First-principles data

Formula & Symmetry & System & Method & Remark & Calculated band gap [eV] & measured \\
\hline
h-BN & - & -2.4% uniaxial strain along [0001], other dimensions held & LDA (VWN) & - & 3.22 & unstrained BN (hexagonal, P63/mmc): band gap 5.95 eV \\
antifluorite Li$_2$S & - & - & HSE06@PBE & - & 4.32 & - \\
CuGaI$_4$ & No. 82 & +1.5% biaxial strain in the (001) plane & PBEsol & - & 1.71 & - \\
α-CsCl & Pm-3m & +1% biaxial strain in the (111) plane, other dimensions held & GW (G0W0@PBE) & - & 7.78 & unstrained CsCl (Pm-3m): band gap 8.3 eV \\
cubic CsPbBr$_3$ & No. 221 & +2% biaxial strain in the (111) plane, other dimensions held & SCAN & - & 2.00 & - \\
SrScSn2Si2 & Amm2 & -0.5% biaxial strain in the (001) plane & PBE & - & 0.00 & - \\
HfPtS$_4$ & No. 10 & -1.6% uniaxial strain along [001] & HSE06@PBE & - & 1.24 & - \\
GeSb$_2$S$_4$ & No. 160 & +1.5% biaxial strain in the (0001) plane & r2SCAN & - & 0.23 & - \\
As & - & sheet & WC & - & 0.30 & - \\
In$_3$Ga$_5$N$_4$As$_4$ & No. 156 & -0.75% uniaxial strain along [1-100] & PBE & - & 0.00 & - \\
ordered Al$_{0.75}$Ga$_{0.25}$P & No. 215 & - & HSE06@PBE & - & 2.35 & - \\
KCuO & I4/mmm & - & BLYP+U & - & 1.80 & - \\
Li$_2$VBiO$_6$ & No. 146 & +2% biaxial strain in the (0001) plane & revPBE & - & 1.23 & - \\
trigonal GeSb$_4$Te$_7$ & - & +2% biaxial strain in the (0001) plane & HSE06@PBE & doubtful: the step to a band edge, which was taken from another method's bands, may not hold here & 0.18 & GeSb4Te7 (amorphous): optical gap 0.5 eV (film, optical transmission) \\
WMo$_3$S$_6$Se$_2$ & No. 8 & at 4 GPa & PBE0@PBE & - & 1.71 & - \\
PbO & No. 31 & on the lattice of SnO & GW (G0W0@PBE) & - & 1.95 & unstrained PbO (phase not stated): band gap 2.8 eV \\
ZnSnO$_2$ & No. 99 & - & LDA & - & 1.39 & - \\
GaAl$_2$N$_3$ & No. 71 & -2% biaxial strain in the (001) plane & HSE06@PBE & - & 3.88 & GaAl2N3 (alloy, P63mc): band gap 4.87 eV (film, optical transmittance and reflectance) \\
Li3Au & Fm-3m & - & PBE & - & 0.00 & - \\
Mo$_2$SSe$_2$Te & No. 8 & at 2 GPa & LAK & doubtful: the k-points may have missed a band edge, or a crossing of bands & 0.67 & - \\
matlockite PbFCl & - & -1.5% uniaxial strain along [001] & HSE06@PBE & - & 4.48 & unstrained PbFCl (P4/nmm): optical gap 4.59 eV (single crystal, transmission edge) \\
arsenopyrite (FeAsS) & - & -2.25% biaxial strain in the (001) plane & PBE & - & 0.74 & unstrained FeAsS (P21/c): band gap 0.78 eV \\
Be$_3$CdS$_3$Se & No. 160 & - & r2SCANh & - & 1.76 & - \\
Mg$_2$PdAl & No. 216 & on the lattice of Li2PdAl & vdW-DF & - & 0.00 & - \\